First-principles data

PBE0 predicts that hexagonal ordered CuIn0.5Ga0.5O2 in P-6m2 (uniaxially strained by +0.75% along [0001]) has a calculated band gap of 2.34 eV.
PBE gives trigonal Al3Cu2 in P-3m1 ((0001)-plane biaxial strain: +0.8%) a lattice constant a of 4.175 Å, a lattice constant c of 5.028 Å, a density of 4.551 g/cm³, a mean distance to the nearest neighbour of 2.478 Å, a shortest distance from Cu to its first shell of neighbours of 2.463 Å and a longest distance from Cu to its first shell of neighbours of 2.892 Å. In the lab, unstrained Al3Cu2 (τ3, P-3m1) shows a = 4.106, c = 5.094 Å.
MACE-MPA-0 (machine-learned potential) gives cubic GeSe a volume of 22.7 Å³ per atom. When GeSe (Pnma) is measured, the volume is 22.57 Å³/atom (diffraction).
PET-OMAD-S (machine-learned potential) gives MgLa6In in P4/mmm a lowest optical phonon at the zone centre (negative if imaginary) of 16.98 cm⁻¹.
LDA gives trigonal ordered Ga0.625Al0.375Sb0.375As0.625 in P3m1 a density of 4.967 g/cm³, a mean distance to the nearest neighbour of 2.481 Å, a lattice constant a of 4.090 Å, a lattice constant c of 26.99 Å and a mean distance from the Sb site to its 4 nearest neighbours of 2.587 Å.
PET-OMat-S (machine-learned potential) predicts that tetragonal ordered SrZr0.5Ti0.5O3 in I4/m has a volume of 13.2 Å³ per atom.
PET-OMat-S (machine-learned potential) gives spinel Co2O4Si ((001)-plane biaxial strain: +0.5%) an energy relative to the unstrained cell of 0.484 meV/atom and a mean in-plane stress, positive in tension of 1.509 GPa.
AM05 predicts that monoclinic BrClCoH4O2 in Cm (ferromagnetic (110) sheets with alternating magnetization) (remark: doubtful: it includes the strain energy of another functional's geometry) has an energy relative to the ferromagnetic start of -14.77 meV per Co atom.
r2SCAN+rVV10 predicts that monoclinic ordered PtNiSi0.5Ge1.5 in Pm (remark: doubtful: it includes the strain energy of another functional's geometry) has an energy of formation of -0.46 eV per atom.
MACE-MPA-0+D3(BJ) (machine-learned potential) gives monoclinic AlInO3 in C2/m (uniaxial strain ∥ [001]: +4.5%, transverse dimensions constant) an energy relative to the unstrained cell of 19.75 meV/atom and a uniaxial stress, positive in tension of 11.49 GPa.
SevenNet-0+D3(BJ) (machine-learned potential) gives Ca2OCl2 in Cmmm an energy of formation of -2.63 eV per atom.
HSE06@PBE gives trigonal AlAs2Ga2P in P3m1 ((11-20)-plane biaxial strain: +1.5%) a calculated band gap of 1.59 eV.
PBE predicts that tetragonal ordered Ba0.5Sr0.5PbO3 in P4/mmm (remark: doubtful) has a density of states within about 0.2 eV of the Fermi level of 0.075 states/eV per atom.
LDA predicts that monoclinic Si7Ta6W in C2/m has a calculated band gap of 0.00 eV.
MACE-MPA-0 (machine-learned potential) gives cubic AlRu in P213 a volume of 13.9 Å³ per atom. In the lab, AlRu (Pm-3m) shows a volume of 13.39 Å³/atom (diffraction).
PBE+D4 gives rhombohedral ordered Ga0.8Al0.2P0.4As0.6 in R3m ((0001)-plane biaxial strain: -1.5%) a volume of 21.3 Å³ per atom.
PBEsol gives orthorhombic AlAuMn2 in Pmmm a volume of 14.1 Å³ per atom.
HSE06@PBE predicts that hexagonal La2O3 in P-3m1 has a calculated band gap of 5.66 eV. Experiment gives it a band gap of 6.0 eV (approximate).
GFN1-xTB (tight binding) gives trigonal AlAs5Ga5P in P3m1 (uniaxially strained by +1.5% along [1-100]) a volume of 23.6 Å³ per atom.
r2SCAN+rVV10 predicts that trigonal Bi3GeS7Sc in P3m1 has a density of 5.577 g/cm³, a mean distance to the nearest neighbour of 2.681 Å, a lattice constant a of 3.915 Å, a lattice constant c of 21.74 Å and a mean distance from the S site to its first shell of neighbours of 2.777 Å.
LDA predicts that tetragonal CaCl2H2Rb2 in P4/mmm has a lowest optical phonon at the zone centre (negative if imaginary) of 43.74 cm⁻¹.
LAK predicts that D023 MnPd3 in I4/mmm has a density of states within about 0.2 eV of the Fermi level of 0.602 states/eV per atom, a spin polarisation near the Fermi level of -52.54 % and a largest spin moment on one atom of 4.199 μB. Experimentally, MnPd3 (I4/mmm) has an ordered moment of 4.1 μB (tetragonal, for Mn, 77 K).
PBE predicts that Hf3GeO8 in P-43m (remark: without LO-TO splitting) has a top optical phonon of 715 cm⁻¹.
PBE predicts that orthorhombic O6Si2Ti in C222 (at 12 gigapascals) (remark: doubtful) has a calculated smallest direct gap of 4.473 eV.
PBEsol predicts that hexagonal As2Mg4Se in P-6m2 has an energy of formation of -0.58 eV per atom.
PBEsol gives orthorhombic GeO4Zr in Cmmm (remark: without LO-TO splitting) a top optical phonon of 781 cm⁻¹. As measured, GeO4Zr (I41/a) has a highest zone-centre phonon of 802 cm⁻¹ (powder, Raman spectroscopy).
PBE+D3(BJ) predicts that quartz (O2Si) in P3221 (remark: doubtful: it includes the strain energy of another functional's geometry) has an energy of formation of -2.83 eV per atom. Experimentally, it has a formation enthalpy of -910.6 kJ/mol (298.15 K, CODATA key value).
PBEsol gives cubic O2Ti in Fm-3m (using the ZrO2 cell parameters) a mean electron mass of 0.87 electron masses. Experimentally, unstrained O2Ti (anatase, I41/amd) has an electron mass of 1 m_e (approximate).
GFN1-xTB (tight binding) gives rhombohedral AlO6Ti3 in R3 a volume of 9.5 Å³ per atom.
revPBE gives MnFe3 in P4/mmm a density of states within about 0.2 eV of the Fermi level of 0.940 states/eV per atom, a mean Fermi velocity of 2.580 10⁵ m/s, a spin polarisation near the Fermi level of 42.48 % and a largest spin moment on one atom of 2.343 μB.
PBE predicts that rhombohedral AsBiK4Zn in R3m ((10-10)-plane biaxial strain: +1%) has a calculated band gap of 0.46 eV.
r2SCAN predicts that Pt has a bulk modulus of 273 GPa. As measured, Pt (Fm-3m) has a bulk modulus of 282.7 GPa (fcc, 300 K).